Formula & Space group & Case & Theory & Result & lab value \\
\hline
K3GdF6 & No. 14 & - & optB88-vdW & lattice constant a 6.328 Å; lattice constant b 6.624 Å; lattice constant c 10.860 Å; cell angle β 124.03 degrees & a = 6.376, b = 6.592 Å (single crystal, single-crystal X-ray diffraction, on the paper's own axes) \\
GdAgGe & P-62m & - & HSEsol & spin moment of Gd 7.10 μB & - \\
rocksalt PbS & - & structure relaxed with r2SCAN+rVV10 & CAM-B3LYP & theoretical least direct gap 3.13 eV & smallest direct gap 0.41 eV (rocksalt, 300 K, direct) \\
spinel FeCr2S4 & Fd-3m & - & PBE0 & Debye temperature 415 K & Debye temperature 250 K (cubic spinel, Moessbauer Debye temperature, Moessbauer spectroscopy) \\